crystal  space group  case  method  remark  result  observed
HfNiSi4  R-3m  -  DFT-r2SCAN  doubtful  intraband plasma energy for polarisation parallel to the basal plane 3.123 eV; in-plane ρ_0 × λ (⊥ c) 25.54 10⁻¹⁶ Ω m²; bulk resistivity × MFP, c direction 16.15 10⁻¹⁶ Ω m²  -
B5N2P2As  R3m  -  DFT-HSE06  -  electron effective mass m* 0.40 m₀  -
Ga  R-3m  -  PET-OMAD-S (machine-learned potential)  -  V/N 21 Å^3/atom  Ga (Cmcm): volume = 18.63 Å³/atom (220 K, diffraction)
Hg2InAlI4  P1  (001) biaxial strain, ε = +0.75%  DFT-PBEsol  -  largest Al–ligand distance in the first coordination shell 2.584 Å; ε_⊥ (normal to the (001) plane) -0.318 %  -
Ga2AsSb  P3m1  +1.2% uniaxial strain along [11-20]  DFT-r2SCAN  -  a-axis length 4.164 Å; c lattice constant 13.71 Å; volumetric mass density 5.377 g/cm^3; average nearest-neighbour interatomic distance 2.525 Å; d_min(Ga–first shell) 2.461 Å; largest Ga–ligand distance in the first coordination shell 2.668 Å  -
BeTlAlSe4  I-4  -  PET-OMAD-S (machine-learned potential)  -  bulk elastic modulus 42 GPa  -
ZrSc2Pt3Pd3In3  Imm2  (100) biaxial strain, ε = -1%  HISS  -  calculated band gap 0.0 eV  -
InYSn2  P4/mmm  -  DFT-r2SCAN  -  density of states N(E) averaged over approximately E_F ± 0.2 eV 0.400 states/eV per atom  -
MoTiSiGe3  C2  (010) biaxial strain, ε = -0.75%  DFT-r2SCAN  -  V/N 15 Å^3/atom  -
TlGaCl3F3  P1  -  r2SCAN+D3(BJ)-ATM  doubtful  hole eff. mass (directional harmonic avg.) 1.867 m₀  -
Sc2GeTe  R3m  -  SG4  -  density of states N(E) averaged over approximately E_F ± 0.2 eV 0.320 states/eV per atom; average band velocity magnitude at E_F 4.149 10⁵ m/s; isotropically averaged Drude plasma energy 2.674 eV; intraband plasma energy for polarisation parallel to the basal plane 2.472 eV; intraband plasma frequency ω_p (E ∥ c) 3.037 eV; direction-averaged ρλ 34.30 10⁻¹⁶ Ω m²  -
BN  Fmm2  0.5 GPa  r2SCAN+rVV10  -  V/N 9 Å^3/atom  BN (F-43m) at ambient pressure: volume = 5.91 Å³/atom (diffraction)